Computed values

Formula & Space group & Case & Functional & Remark & Highest zone-center phonon [cm-1] & measured \\
\hline
rhombohedral Bi₂Te₃ & #166 & +3% uniaxial strain along [11-20], other dimensions held & r2SCAN+D3(BJ) & without LO-TO splitting & 141 & unstrained Bi2Te3 (tetradymite, R-3m): highest zone-centre phonon 134 cm⁻¹ (Raman spectroscopy) \\
In₂GaAsSb₂ & #115 & at 8 GPa & PBEsol & without LO-TO splitting & 248 & - \\
TeP2O6F2 & P-3 & -1% biaxial strain in the (0001) plane & rVV10 & without LO-TO splitting & 1002 & - \\
Sr₂IrZn & #38 & - & PBEsol & without LO-TO splitting & 213 & - \\
HfAuGa & F-43m & - & LDA & without LO-TO splitting & 183 & - \\
TlSiS₃ & #162 & +1% biaxial strain in the (0001) plane & vdW-DF3-opt1 & without LO-TO splitting & 509 & - \\
MgSe & #136 & - & HSE06 & without LO-TO splitting & 315 & - \\
NaAu₃HfTe₄ & #215 & - & SevenNet-l3i5 (machine-learned potential) & without LO-TO splitting & 185 & - \\
SrAl₂S₄ & #97 & -1.6% biaxial strain in the (110) plane & r2SCAN+D3(BJ) & without LO-TO splitting & 536 & - \\
CsLuSe₂ & #194 & - & r2SCAN+D3(BJ)-ATM & without LO-TO splitting & 199 & - \\
Cs₂KIrO₆ & #225 & - & PBEsol & without LO-TO splitting & 777 & - \\
In₃BP₃Sb & #156 & on the lattice of Ga3BP3Sb & PET-OMAD-S (machine-learned potential) & without LO-TO splitting & 597 & - \\
BaBi₂Se₄ & #166 & on the lattice of BaBi2S4 & r2SCAN+rVV10 & without LO-TO splitting & 198 & - \\
Ge₅Si₂C & #156 & +1.5% uniaxial strain along [11-20] & SevenNet-0 (machine-learned potential) & without LO-TO splitting & 675 & - \\
ScLiO₂ & #194 & - & r2SCAN & without LO-TO splitting & 931 & - \\
In₂Se & #63 & on the lattice of In2Te & PBEsol & without LO-TO splitting & 99 & - \\
Cu₂TiTe₃ & #44 & - & PBEsol & without LO-TO splitting & 280 & - \\
BaCaAu₂Ag₂ & #164 & - & HSE06 & without LO-TO splitting & 169 & - \\
3R-NbS₂ & - & +1% biaxial strain in the (0001) plane, other dimensions held & r2SCAN+D3(BJ) & without LO-TO splitting & 389 & unstrained NbS2 (3-layer polytype, R3m): highest zone-centre phonon 450 cm⁻¹ (Raman spectroscopy) \\
Nb5Ni & Cmmm & at 10 GPa & PET-MAD-S 1.6 (machine-learned potential) & without LO-TO splitting & 257 & - \\
Y₃GaO₆ & #36 & at 12 GPa & r2SCAN & without LO-TO splitting & 715 & - \\
Ta2CrFe & Fm-3m & +3% biaxial strain in the (001) plane, other dimensions held & HSE06 & without LO-TO splitting & 307 & - \\
CsRbSr₂P₂ & #99 & - & PBEsol & without LO-TO splitting & 199 & - \\
Be4Se3O & P-43m & +2% uniaxial strain along [110] & PBEsol & without LO-TO splitting & 644 & - \\